DFT results

Pb4SbAsBr2 in I-4m2 by revTPSS → theoretical bandgap energy 0.00 eV
L12 TmIn3 by rMS-RPBEl → theoretical bandgap energy 0.00 eV; vs lab value: band gap = 0 eV (metallic, no gap)
Fr2KI3 in P-3m1, P-3m1 order with 17% unlike pairs by CAM-B3LYP → theoretical bandgap energy 7.03 eV
Cu2Zn2F7 in C2/m by DFT (PBEsol) → formation energy per atom -1.74 eV atom⁻¹
Sc2Zn in I4/mmm by r2SCAN meta-GGA → near-Fermi-level density of states (DOS, window half-width ≈ 0.2 eV) 1.236 states/eV per atom, mean Fermi speed 2.048 10⁵ m/s
HfSn3S6Se2 in P3m1, -3% biaxial strain in the (10-10) plane by HSE06+D3 → volume 23.0 Å³ per atom
Sc3SbSe2Te4 in Pm by rev-vdW-DF2 → m_h* (harmonic average over directions) 0.684 m_0, median of the energy distribution of optical transitions 2.673 eV
LuNbO4 in I41/amd by N12 → m_h* (harmonic average over directions) 1.514 m_0, median of the energy distribution of optical transitions 8.273 eV
bcc Cr, -0.5% biaxial strain in the (001) plane by OFR2 → reflectance at 589 nm 64.09 %, index of refraction at 589 nm 4.931, k (589 nm) 4.444, index of refraction at 193 nm 0.575, k (193 nm) 2.318; vs lab value: unstrained Cr (Im-3m): refractive index = 3.19 (at 633 nm)
C16H15 in P-1 by r2SCAN+D4 (remark: doubtful: the cell isn't fully relaxed) → low-frequency dielectric constant 3.6
Ti2FeIrCo2Al2 in P-4m2 by DFT (PBEsol) → formation energy per atom -0.71 eV atom⁻¹
Ge4SnSTe4 in R-3m by r2SCAN-L (remark: doubtful: it includes the strain energy of another functional's geometry) → formation energy per atom -0.07 eV atom⁻¹
Ir4AgCu in Amm2, +2.4% uniaxial strain along [010] by DFT (PBEsol) → near-Fermi-level density of states (DOS, window half-width ≈ 0.2 eV) 1.334 states/eV per atom, E_strained − E_unstrained 7.053 meV per atom, axial stress under uniaxial loading (tensile positive) 5.832 GPa
La3Pd4Hg4 in Immm by DFT (PBEsol) → volume 22.5 Å³ per atom
In2BP2As in Cm by r2SCAN meta-GGA → transverse elastic wave velocity in the polycrystal 3.001 km s⁻¹, Θ_D (elastic) 360.0 K
MgHg4S5 in P3m1, -2% uniaxial strain along [1-100] by MACE-MPA-0 (machine-learned potential) → E_strained − E_unstrained 1.344 meV per atom, axial stress under uniaxial loading (tensile positive) -0.797 GPa
CrV2Te4 in C2/m by DFT (PBEsol) → formation energy per atom -0.26 eV atom⁻¹
Y3Sc3P2As3Sb in Cm by DFT (PBEsol) → formation energy per atom -1.42 eV atom⁻¹
EuGe2-type BaSi2, -0.75% biaxial strain in the (11-20) plane by HSE06 hybrid DFT → theoretical bandgap energy 0.00 eV; vs lab value: unstrained BaSi2 (orthorhombic, BaSi2 type, Pnma): band gap = 1.3 eV (300 K, indirect; one of two listed values)
Fe3GaC2 in P63/mmc by DFT (PBEsol) → transverse elastic wave velocity in the polycrystal 3.269 km s⁻¹, Θ_D (elastic) 513.7 K
HgZn2Te3 in Cc by r2SCAN meta-GGA → CBM effective mass 0.07 m_0
RhCu5 in R32 by r2SCAN+rVV10 → volume 11.8 Å³ per atom
TiNbCo2Si4 in P-4m2 by DFT-LDA → theoretical bandgap energy 0.00 eV
YCoZn4 in F-43m, at 5 GPa by PBEsol+DMFT → largest screened d-shell local moment in the paramagnetic phase 0.030 μ_B, largest equal-time local magnetic moment of any d shell 1.404 μ_B